Simulation summary

Within DFT (PBEsol), a (001)-oriented Y2Ta2C3 surface (C2/m, No. 12) (10.9 Å film) is found to have a N(E) within ~0.2 eV of E_F of 0.523 states/eV per atom.
Within DFT (PBEsol), the (100) surface of TaCo2Al5 (I4/mmm) (3.9 Å film) is found to have a N(E) within ~0.2 eV of E_F of 0.988 states/eV per atom, a spin polarization ratio near the Fermi energy of -21.45 % and a maximum spin magnetic moment on a single atom of 0.566 μB.
Within DFT (r2SCAN), a (100)-oriented Mg2Y2Cu surface (Ibam, No. 72) (9.5 Å film) is found to have a N(E) within ~0.2 eV of E_F of 1.015 states/eV per atom.
a (010)-oriented Sc2Pt4AlGe surface (Amm2, No. 38) (8.8 Å film) was studied in DFT (r2SCAN), where its N(E) within ~0.2 eV of E_F equals 0.389 states/eV per atom.
When TbB2 (P6/mmm) is measured, the ordered moment is 8.3 μB (for Tb, 5 K, neutron powder diffraction). TbB2 (P6/mmm, No. 191) was studied in MGGAC, where its N(E) within ~0.2 eV of E_F equals 0.443 states/eV per atom, its mean Fermi speed equals 3.945 10⁵ m/s, its spin polarization ratio near the Fermi energy equals -47.32 % and its maximum spin magnetic moment on a single atom equals 6.106 μB.
Within DFT (r2SCAN), CuZrP2 (P4/nmm, No. 129) is found to have a N(E) within ~0.2 eV of E_F of 0.312 states/eV per atom.
Within r2SCAN+SOC, Ta4Mo5 (I4/mmm) is found to have a N(E) within ~0.2 eV of E_F of 0.590 states/eV per atom.
The (10-10) surface of BaIrRh2In4 (R-3m) (5.2 Å film) was studied in r2SCAN+SOC, where its N(E) within ~0.2 eV of E_F equals 0.460 states/eV per atom.
Within DFT-LDA, the (100) surface of Au2Ag3In2 (C2/m) (9.6 Å film) is found to have a N(E) within ~0.2 eV of E_F of 0.327 states/eV per atom.
Ta2Ru3 (I4/mmm, No. 139) was studied in rMS-RPBEl, where its N(E) within ~0.2 eV of E_F equals 0.633 states/eV per atom.
Within DFT-LDA, the (100) surface of Hf2PdSi2 (Immm) (3.8 Å film) is found to have a N(E) within ~0.2 eV of E_F of 0.923 states/eV per atom.
Within r2SCAN+SOC, the (110) surface of Y3Cu (P4/mmm) (9.8 Å film) is found to have a N(E) within ~0.2 eV of E_F of 1.511 states/eV per atom.
Within v2-sregTM, a (100)-oriented CaRuBN surface (P4/nmm, No. 129) (3.6 Å film) is found to have a N(E) within ~0.2 eV of E_F of 1.184 states/eV per atom.
Within DFT (r2SCAN), a (111)-oriented Cu3Si surface (Pm-3m, No. 221) (8.3 Å film) is found to have a N(E) within ~0.2 eV of E_F of 0.337 states/eV per atom.
Within DFT (PBEsol), the (110) surface of Zr2Al3 (P4/m) (18.7 Å film) is found to have a N(E) within ~0.2 eV of E_F of 0.659 states/eV per atom.
Within DFT (r2SCAN), a (0001)-oriented Mg3YZn3 surface (P6_3/m, No. 176) (6.8 Å film) is found to have a N(E) within ~0.2 eV of E_F of 0.608 states/eV per atom.
a (010)-oriented Ag5SnSe6 surface (C2/m, No. 12) (17.3 Å film) was studied in DFT-LDA, where its N(E) within ~0.2 eV of E_F equals 0.504 states/eV per atom.
A (001) film of HfCrP (about 8 Å thick) was studied in DFT (PBEsol), where its N(E) within ~0.2 eV of E_F equals 0.755 states/eV per atom and its maximum spin magnetic moment on a single atom equals 0.000 μB.
Within BEEF-vdW, a film with its surfaces parallel to the (100) planes of Mg2Ir3Zn6 (about 9 Å thick (on the ordered crystal's own axes), with Ca for the outermost Mg) is found to have a N(E) within ~0.2 eV of E_F of 0.544 states/eV per atom.
Within DFT (r2SCAN), the (100) surface of RhCu5 (Cmmm) (5.5 Å film) is found to have a N(E) within ~0.2 eV of E_F of 0.740 states/eV per atom.
a (001)-oriented CaIrGa4 surface (Pmma, No. 51) (6.9 Å film) was studied in optB88-vdW, where its N(E) within ~0.2 eV of E_F equals 0.789 states/eV per atom.
Ag2In3Sn2 (C2/m, No. 12) was studied in r2SCAN+SOC (remark: doubtful), where its N(E) within ~0.2 eV of E_F equals 0.340 states/eV per atom.
a (11-20)-oriented PtNi3 surface (R-3m, No. 166) (7.8 Å film) was studied in DFT-LDA, where its N(E) within ~0.2 eV of E_F equals 1.847 states/eV per atom, its spin polarization ratio near the Fermi energy equals -72.40 % and its maximum spin magnetic moment on a single atom equals 0.809 μB.
a (11-20)-oriented SrLaIr2Ga2 surface (P-3m1, No. 164) (8.6 Å film) was studied in vdW-DF-cx, where its N(E) within ~0.2 eV of E_F equals 0.578 states/eV per atom.
HfTaC2 (P4/nmm) was studied in hybrid DFT (HSE06), where its N(E) within ~0.2 eV of E_F equals 0.213 states/eV per atom.
Within DFT (PBEsol), a film with its surfaces parallel to the (10-10) planes of Y3Sb2Te (about 11 Å thick ({211} on the underlying cubic axes), with Lu for the outermost Y) is found to have a N(E) within ~0.2 eV of E_F of 0.623 states/eV per atom.
a (110)-oriented Heusler ScNi2Al surface (8.5 Å film) was studied in DFT (r2SCAN), where its N(E) within ~0.2 eV of E_F equals 0.615 states/eV per atom.
The (001) surface of Cu4MnSe4 (I-42m) (11.1 Å film) was studied in DFT (PBEsol), where its N(E) within ~0.2 eV of E_F equals 0.411 states/eV per atom, its spin polarization ratio near the Fermi energy equals 95.43 % and its maximum spin magnetic moment on a single atom equals 3.190 μB.
A (10-10) film of Mg2Ir3Sb (about 8 Å thick (on the ordered crystal's own axes), with Zn for the outermost Mg) was studied in hybrid DFT (HSE06), where its N(E) within ~0.2 eV of E_F equals 0.436 states/eV per atom.
Within hybrid DFT (HSE06), a (001)-oriented FeCo4Ni7 surface (P-1, No. 2) (12.0 Å film) is found to have a N(E) within ~0.2 eV of E_F of 0.185 states/eV per atom, a spin polarization ratio near the Fermi energy of 1.53 % and a maximum spin magnetic moment on a single atom of 3.360 μB.
Pt2NiAg (R-3m, No. 166) was studied in DFT (r2SCAN), where its N(E) within ~0.2 eV of E_F equals 0.650 states/eV per atom, its mean Fermi speed equals 5.434 10⁵ m/s, its spin polarization ratio near the Fermi energy equals -45.31 % and its maximum spin magnetic moment on a single atom equals 1.109 μB.
Within r2SCAN+rVV10, a (010)-oriented CrZrTaC3 surface (Imm2, No. 44) (6.7 Å film) is found to have a N(E) within ~0.2 eV of E_F of 0.303 states/eV per atom, a spin polarization ratio near the Fermi energy of 34.92 % and a maximum spin magnetic moment on a single atom of 2.356 μB.